Task: estimate the HSE06 result for ScY2LaP4 (Imma, #74) (-2.25% biaxial (001) strain at constant perpendicular cell length).
Answer: calculated band gap 0.00 eV

Experimentally, FePt (P4/mmm) has a net moment of 1.7 μB/atom.
Q: What does LDA give for fct iron platinum?
A: The magnetic moment is 1.51 μB per atom.

Task: estimate the r²SCAN+rVV10 result for W3Se2Te4 (P-6m2, #187) (biaxially strained by +1% in the (0001) plane).
Answer: strain normal to the (0001) plane -0.407 %

Q: What does PBEsol give for Pb7Sn7Si2 (P3m1, #156)?
A: The volume is 35.3 Å³ per atom.

Task: estimate the BEEF-vdW result for BiAg4Au5 (P3m1, #156).
Answer: volume 22.6 Å³ per atom

Q: What does r²SCAN give for Sn2InAg9 (P-6m2, #187) (biaxially strained by +1.5% in the (0001) plane)?
A: The density of states within about 0.4 eV of the Fermi level is 0.293 states/eV per atom and the mean in-plane stress, positive in tension is 1.820 GPa.

Q: What does PBEsol give for Ta2Nb4As3Bi3 (Cm, #8) (biaxially strained by +3% in the (100) plane)?
A: The density of states within about 0.4 eV of the Fermi level is 0.420 states/eV per atom, the energy relative to the unstrained cell is 25.78 meV/atom and the mean in-plane stress, positive in tension is 6.854 GPa.

Q: What does WC give for BiZrPt16 (C2/m, #12)?
A: The calculated band gap is 0.00 eV.

Q: What does r²SCAN give for CdTi8 (I4/mmm, #139)?
A: The density is 5.170 g/cm³, the mean distance to the nearest neighbour is 2.840 Å, the lattice constant a is 8.873 Å, the lattice constant c is 4.042 Å and the mean distance from the Cd site to its 12 nearest neighbours is 2.979 Å.

Q: What does r²SCAN give for Fe14CoCd (Cmmm) (+2.4% biaxial strain in the (001) plane, other dimensions held) (remark: doubtful)?
A: The energy relative to the unstrained cell is 15.78 meV/atom.

Q: What does r²SCAN give for Ru4Mn2SiGe (P4/mmm, #123)?
A: The lowest optical phonon at the zone centre (negative if imaginary) is 144.9 cm⁻¹.

Task: estimate the r²SCAN result for Ga5Ru2Sr (Immm, #71).
Answer: formation energy -0.36 eV per atom